Crystal & Space group & Case & Method & Remark & Result & experiment \\
\hline
hexagonal NaMg₁₄Nb & P6̄m2 & (112̄0) plane strained biaxially by -1.5% & PET-OMAD-S (machine-learned potential) & - & energy relative to the unstrained cell 2.550 meV/atom; mean in-plane stress, positive in tension -1.220 GPa & - \\
2H delafossite copper indium oxide & - & (0001) plane strained biaxially by -3% & DFT-PBEsol & - & energy relative to the unstrained cell 16.36 meV/atom; mean in-plane stress, positive in tension -6.216 GPa & - \\
hexagonal dilithium peroxide & P6₃/mmc & +1% strain along [112̄0], no Poisson relaxation & GW (G0W0 from PBE) & - & calculated band gap 5.32 eV & unstrained LiO (P63/mmc): optical gap = 3.0 eV (powder, 295 K, UV/Vis diffuse reflectance) \\
CuAu-I ordered InGaAs2 & P-4m2 & +0.75% biaxial strain in the (001) plane & PET-MAD-S 1.6 (machine-learned potential) & without LO-TO splitting & top optical phonon 237 cm-1 & - \\
cubic Ga₄Sb₃As & P4̄3m & - & DFT-r2SCAN & - & volume 27.3 Å³/atom & - \\
GeSi3O8 & P-4m2 & - & HSE06@PBE & - & calculated smallest direct gap 6.575 eV & - \\
rhombohedral NiAgCu₂ & R3m & ε_[0001] = +2%, uniaxial & MACE-MPA-0 (machine-learned potential) & - & volume 13.5 Å³/atom & - \\
triclinic Mg₄MnCdTl & P1̄ & - & DFT-PBE & - & volume 21.5 Å³/atom & - \\
hexagonal Co₃Au₃Sn₂ & P6̄m2 & (0001) in-plane biaxial strain of +3%, no out-of-plane cell relaxation & PET-OMat-S (machine-learned potential) & - & energy relative to the unstrained cell 17.58 meV/atom; mean in-plane stress, positive in tension 5.104 GPa & - \\
hexagonal WSbI & P6̄m2 & - & DFT (LDA) & - & density of states at the Fermi level 0.920 states/eV per atom & - \\
GeBiSbSe4 & I-4m2 & - & DFT (LDA) & without LO-TO splitting & top optical phonon 136 cm-1 & - \\
trigonal GaAl₂Sb₃ & P3m1 & - & PET-OMat-S (machine-learned potential) & - & energy of formation -0.14 eV/atom & - \\
monoclinic RuCo₄Ni₂ & Cm & - & DFT-PBEsol & - & net moment 1.03 μB/atom & - \\
rhombohedral CdSnS₂ & R3m & ε_[11̄00] = +0.75%, uniaxial & PBE+D3(BJ) & - & mean electron mass 0.60 m_e & - \\
orthorhombic potassium tetrafluoroargentate(II) (K₂AgF₄) & Cmmm & - & r2SCAN+D3(BJ) & doubtful: it relaxed to a cell whose proportions differ from the given one's by over 8% & energy of formation -2.17 eV/atom & - \\
rhombohedral PbHgTe₂ & R3̄m & at a pressure of 1 GPa & revTPSS & - & density of states within about 0.2 eV of the Fermi level 0.340 states/eV per atom; mean Fermi velocity 6.400 10⁵ m/s & - \\
YGaN2 & P3m1 & - & PET-OMAD-S (machine-learned potential) & - & volume 14.6 Å³/atom & - \\
orthorhombic NbWV₂O₈ & Cmm2 & (100) plane strained biaxially by +2.4% & WC & - & density of states within about 0.4 eV of the Fermi level 0.417 states/eV per atom; spin polarisation near the Fermi level 18.58 %; largest spin moment on one atom 1.571 μB & - \\
monoclinic Ge₂Si & C2/m & (001) in-plane biaxial strain of +1%, no out-of-plane cell relaxation & GFN1-xTB (tight binding) & without LO-TO splitting & top optical phonon 364 cm-1 & - \\
tetragonal HfSnSi₂O₈ & I4̄m2 & - & DFT-PBE & - & hole mass (harmonic mean over directions) 2.398 m_e & - \\
monoclinic SnWO₅ & Pm & (001) plane strained biaxially by -0.75% & DFT-PBEsol & - & energy relative to the unstrained cell 1.667 meV/atom; mean in-plane stress, positive in tension -2.208 GPa & - \\
rutile niobium(IV) oxide & - & - & MACE-MPA-0 (machine-learned potential) & - & energy of formation -2.59 eV/atom & formation enthalpy = -797 kJ/mol (rutile type) \\
hexagonal antimony(III) sulfide (Sb₂S₃) & P6₁ & at a pressure of 2 GPa & DFT (LDA) & - & density 4.540 g/cm³; mean distance to the nearest neighbour 2.477 Å; mean distance from the Sb site to its first shell of neighbours 2.638 Å & Sb2S3 (orthorhombic, Pnma) at ambient pressure: density = 4.64 g/cm³ \\
rhombohedral MgY₄ScOs₂ & R3̄m & at a pressure of 4.5 GPa & DFT-PBEsol & - & density of states within about 0.2 eV of the Fermi level 0.807 states/eV per atom & - \\